When BiNiTe (11-20) (space group #156) (12.0 Å thin film) is calculated with DFT-PBEsol, the work function is 4.60 eV.
As measured, FeSi2 (Cmce) has a work function of 4.7 eV (film, ultraviolet photoelectron spectroscopy). When FeSi<sub>2</sub> (110) (space group #225) (3.8 Å thin film) is calculated with DFT-r2SCAN, the work function is 4.72 eV.
We ran DFT-HSE06 on Al<sub>4</sub>CoCu<sub>3</sub> (110) (space group #123) (4.1 Å thin film) and found that its work function is 4.57 eV.
We ran DFT-r2SCAN on Al<sub>3</sub>LaNi<sub>2</sub> (space group #191) and found that its density of states within about 0.4 eV of the Fermi level is 0.626 states/eV per atom.
We ran r2SCAN+SOC on a neutral Nb-on-Al antisite (site 2 of 4) in Al<sub>8</sub>Hf<sub>3</sub>Nb (space group #160) (48-atom supercell) and found that its density of states within about 0.4 eV of the Fermi level is 0.385 states/eV per atom.
We ran DFT-HSE06 on O<sub>3</sub>PbSn (100) (space group #12) (12.6 Å thin film) and found that its ionization energy is 7.31 eV.
When SrCaSe4 (space group P4/nbm) is calculated with DFT-HSE06, the computed band gap is 1.42 eV.
We ran DFT-HSE06 on the (110) surface of V5Cr4Zn (space group P4/mmm) (4.1 Å film) and found that its density of states within about 0.2 eV of the Fermi level is 0.795 states/eV per atom.
When substitutional Re on the Ni site in Ba<sub>3</sub>NiO<sub>4</sub> (space group #167) (1 of 4 replaced) is calculated with DFT-HSE06, the computed widest gap near the Fermi level is 0.911 eV, the computed gap between filled and empty levels is 0.842 eV, the net spin moment of the cell is 7 μB and the largest spin moment on one atom is 1.553 μB.
When substitutional Cl on the Br site (site 1 of 5) in Br<sub>9</sub>CsHf<sub>2</sub> (space group #13) (doped with 2.78% chlorine) is calculated with DFT-r2SCAN, the computed widest gap near the Fermi level is 3.471 eV and the computed gap between filled and empty levels is 3.471 eV.
We ran MS-PBEl on NbSe (space group #187) and found that its density of states within about 0.4 eV of the Fermi level is 0.659 states/eV per atom.
When WC-type HfS (11-20) (6.7 Å thin film) is calculated with DFT-PBEsol, the surface energy is 2.05 J/m².
We ran PBEsol+SOC on Au<sub>2</sub>Ho (100) (space group #139) (3.7 Å thin film) and found that its surface energy is 1.38 J/m².
When CaClCs<sub>2</sub>I<sub>3</sub> (space group #71) is calculated with HSEsol, the computed smallest direct gap is 4.952 eV.
When Ag<sub>5</sub>Au<sub>6</sub>Ge (space group #71) is calculated with r2SCAN+SOC, the density of states within about 0.4 eV of the Fermi level is 0.293 states/eV per atom.
We ran TM on the (0001) surface of RhZn2Ga (space group P63/mmc) (15.8 Å film) and found that its work function is 4.22 eV.